Ga₂Ir₃Sr [#191] | r2SCAN meta-GGA (remark: doubtful) | DOS within ~0.2 eV of EF: 0.462 states/eV per atom
Al₃Pt₂ [#164] | WC | DOS within ~0.2 eV of EF: 0.173 states/eV per atom
RuPdBaGe₂ [#119] | r2SCAN meta-GGA | DOS within ~0.2 eV of EF: 0.285 states/eV per atom
Zr₄N₃O [#65] | r²SCAN+rVV10 | DOS within ~0.2 eV of EF: 0.347 states/eV per atom
AlCu5 [P2/m] | optB88-vdW+SOC | DOS within ~0.2 eV of EF: 0.271 states/eV per atom
rocksalt zirconium nitride | r2SCAN meta-GGA | DOS within ~0.2 eV of EF: 0.323 states/eV per atom | average Fermi velocity: 10.47 10⁵ m/s | isotropic shear modulus μ (Hill approximation): 159.3 GPa | Hill Young's modulus EH: 397.9 GPa | C11: 557.7 GPa | C12: 117.0 GPa [measured: shear modulus = 153 GPa (rock salt, average shear modulus), Young's modulus = 510 GPa (fcc), C11 = 471 GPa (rock salt), C12 = 88 GPa (295 K, neutron scattering)]
Ti2PSb [P63/mmc], -1% uniaxial strain along [11-20] | MVS | DOS within ~0.2 eV of EF: 0.333 states/eV per atom
Al₃Ni₃RuTi [#38] | MS0 | DOS within ~0.2 eV of EF: 0.611 states/eV per atom
vanadium digermanide (VGe₂) [#180] | DFT (PBEsol) | DOS within ~0.2 eV of EF: 0.638 states/eV per atom | isotropic shear modulus μ (Hill approximation): 114.0 GPa | Hill Young's modulus EH: 273.0 GPa | C11: 286.5 GPa | C12: 65.55 GPa | C13: 71.47 GPa
ZrTi2Se6 [C2/m] | MS0 | DOS within ~0.2 eV of EF: 0.083 states/eV per atom
TiSnS2Se2 [Cm] | rVV10 | DOS within ~0.2 eV of EF: 0.237 states/eV per atom
Mo₂NbTa [#47], (010) in-plane biaxial strain of -3% | HSE06 hybrid DFT | DOS within ~0.2 eV of EF: 0.587 states/eV per atom | average Fermi velocity: 7.380 10⁵ m/s | elastic strain energy: 29.29 meV atom⁻¹ | average in-plane stress (tensile positive): -10.22 GPa